formula	symmetry	case	lab value	functional	remark	result
O3-NaScO₂	R-3m	at 8 GPa	-	PBEsol	doubtful	lowest optical phonon frequency at Γ (imaginary shown as negative) 208.2 cm-1; orientation-averaged phonon thermal conductivity at 300 K 17.98 W/(m K); phonon thermal conductivity perpendicular to the c-axis at 300 K 22.09 W/(m K); lattice thermal conductivity in the c direction at 300 K 9.746 W/(m K); directionally averaged lattice thermal conductivity at 300 K without isotope scattering 17.99 W/(m K)
tetragonal TiVC₂	P4/mmm	-	-	MACE-MPA-0 (machine-learned potential)	-	mean atomic volume 9.5 Å³ per atom
Ba3Zn2Cd	P-3m1	-	-	PBEsol	-	compression modulus 25 GPa
half-Heusler lithium magnesium nitride	-	-	LiMgN (alloy, Fm-3m): band gap 3.3 eV	LDA	-	calculated lowest direct bandgap 2.795 eV
cubic TaTiRh₆	Fm-3m	-	-	PET-OMAD-S (machine-learned potential)	-	mean atomic volume 13.9 Å³ per atom
trigonal Hf₂TiN₃	P-3m1	on the lattice of Hf2TiC3	-	PBEsol	-	mean nearest-neighbour distance 2.243 Å; mean N-site bond distance (CN = 6) 2.255 Å
rhombohedral CdSnSSe	R3m	-	-	PBEsol	without LO-TO splitting	highest phonon wavenumber at q = 0 (without LO–TO splitting) 193 cm-1
B1 lithium chloride	-	-	volume 17.00 Å³/atom (diffraction)	optB88-vdW	-	mean atomic volume 17.0 Å³ per atom
InMgBi	P4/nmm	-	-	PBEsol	-	mean atomic volume 27.9 Å³ per atom
cubic SrMg₃O₄	Pm-3m	-	-	PBE	doubtful: it includes the strain energy of another functional's geometry	mixing enthalpy with respect to Fm-3m SrO and Fm-3m MgO 331.9 meV atom⁻¹
half-Heusler TiNiGe	-	at 3 GPa	-	LDA	-	harmonic mean of the directional hole effective masses 0.885 mₑ
matlockite-type BaFCl	P4/nmm	-	volume 23.56 Å³/atom (diffraction)	LDA	-	mean atomic volume 21.7 Å³ per atom
WC-type NbN	P-6m2	at 3 GPa	-	PBEsol	-	dilatation ΔV/V -0.872 %
hexagonal TiMoCu₂	P-6m2	on the lattice of TiTaCu2	-	PBE	-	average DOS within approximately ±0.2 eV of the Fermi level 1.128 states/eV per atom
hexagonal TaNbMoP₃	P-6	-	-	PET-OMAD-S (machine-learned potential)	-	mean atomic volume 15.0 Å³ per atom
NiCuSn2	P-3m1	on the lattice of AuCuSn2	-	PBE	-	average DOS within approximately ±0.2 eV of the Fermi level 0.573 states/eV per atom; mean carrier speed at the Fermi energy 6.627 10⁵ m/s
zinc-blende BeSe	F-43m	+1.5% uniaxial strain along [111]	unstrained BeSe (F-43m): band gap 4.2 eV	LDA	-	calculated E_gap 2.38 eV
LuTl3	Pm-3m	-	-	PET-OMAD-S (machine-learned potential)	-	lowest optical phonon frequency at Γ (imaginary shown as negative) 54.66 cm-1
hexagonal-diamond germanium	-	-	Ge (Fd-3m): volume 22.64 Å³/atom (298 K, diffraction)	GFN1-xTB (tight binding)	-	mean atomic volume 24.3 Å³ per atom
tetragonal Mo₂TaWN₂	P4mm	-	-	PET-OMat-S (machine-learned potential)	-	compression modulus 308 GPa
cubic calcium fluoride	Fm-3m	+2% biaxial strain in the (111) plane, other dimensions held	-	GLLB-SC	-	harmonic mean of the directional hole effective masses 1.366 mₑ
tetragonal LiSnP	P4/nmm	-	-	RPBE	-	average DOS within approximately ±0.2 eV of the Fermi level 0.447 states/eV per atom
hexagonal BaLi₅	P6/mmm	-	-	LDA	-	lowest optical phonon frequency at Γ (imaginary shown as negative) 70.78 cm-1
cubic Ti₃NbH₈	Pm-3m	-	-	PET-OMAD-S (machine-learned potential)	-	Voigt–Reuss–Hill shear modulus 8.89 GPa; polycrystalline Young's modulus (Hill) 26.11 GPa; largest normal-mode wavenumber at the simulation cell's Brillouin-zone center 1360 cm-1; mixing enthalpy with respect to Fm-3m TiH₂ and Fm-3m NbH₂ -7.368 meV atom⁻¹; Poisson's ratio νH in the Hill approximation 0.469; polycrystalline longitudinal sound velocity 5.714 km s⁻¹